Calculated properties

formula	symmetry	system	method	result	measured
Au2Ge	Cmmm	-	r2SCAN	density 11.57 g/cm^3; E_compound − E_competing phases 151 meV per atom; cohesive energy of the solid 3.42 eV atom⁻¹; electronic density of states at the Fermi level N(EF) 0.32 per eV per atom	-
AgScSe2	R3m	-	HSE06	theoretical direct band gap 2.44 eV; theoretical Eg (with SOC) 1.58 eV	-
GaO(CH4N2)(CH4PO3N2)(CH5PO3N2)2(OH)2	P1	-	r²SCAN+rVV10	theoretical electronic band gap 0.48 eV	-
PrNiSb	P63/mmc	(10-11) facet, nonmagnetic calculation	r2SCAN	surface energy σ 1.12 J/m^2	-
Mg3Rh3Sb	R-3m	-	r2SCAN	bulk modulus B 120 GPa	-
AgMg2InSe4	Cm	-	an optimally tuned hybrid (PBE-based)	tuned amount of Fock exchange in the short range 33.2 %; spread of the Wannier function used for tuning 2.39 Å²	-
ordered ZrW0.25Mo1.75O8	P1	-	r²SCANh	theoretical Eg (with SOC) 4.23 eV; density 5.04 g/cm^3; E_compound − E_competing phases 4 meV per atom	-
ordered CuInSe0.5S1.5	C2	-	HSE06	theoretical direct band gap 1.12 eV; theoretical Eg (with SOC) 1.11 eV	CuInSe0.5S1.5 (alloy, I-42d): band gap = 1.3 eV (film, spray pyrolysis); CuInSe0.5S1.5 (alloy, I-42d): band gap = 1.33 eV (film, 295 K, optical transmission)
Cd3Zn12VSe16	R3m	(10-11) facet	r2SCAN	surface energy σ 0.38 J/m^2	-
Sr3Pt	P6322	-	r2SCAN	contribution of {0001} to the surface area of the equilibrium crystal shape (ECS) 2.9 %	-
ordered In0.875Al0.125Sb	F-43m	Zn interstitial (Zn_i)	the study of a defect in HSE06 (with r²SCAN+rVV10's lattice and size correction)	HSE06 trap depth of the deepest defect level, relative to the nearest band edge 0.20 eV	-
Cu4Zn3Ga2	R-3m	-	r²SCAN+rVV10	E_f -0.10 eV atom⁻¹	-